Calculated properties

crystal	space group	system	theory	result	expt.
fluorite-type LaH2	-	-	LDA	volume 14.3 Å³/atom	volume 15.00 Å³/atom (diffraction)
Co2NiSi6	I4/mmm	+2% uniaxial strain along [100], other dimensions held	PBE	lowest optical phonon at the zone centre (negative if imaginary) 132.8 cm⁻¹	-
PbAl2SnO6	Fm-3m	-	PET-OMat-S (machine-learned potential)	lowest optical phonon at the zone centre (negative if imaginary) -304.3 cm⁻¹	-
half-Heusler BiPdLu	-	-	PBEsol	calculated band gap 0.00 eV	-
ε-FeSi	-	P = 16 GPa	r2SCAN	volume 10.2 Å³/atom	-
rock-salt TiC	Fm-3m	+2% uniaxial strain along [001], other dimensions held	PBE	density of states within about 0.2 eV of the Fermi level 0.154 states/eV per atom; mean Fermi velocity 5.592 10⁵ m/s; energy relative to the unstrained cell 5.826 meV/atom; uniaxial stress, positive in tension 9.103 GPa	-
SnSi2O6	C222	-	LDA	mean electron mass 0.62 m_e	-
ZrSe2	Pca2_1	-	PBEsol	mean electron mass 1.22 m_e	-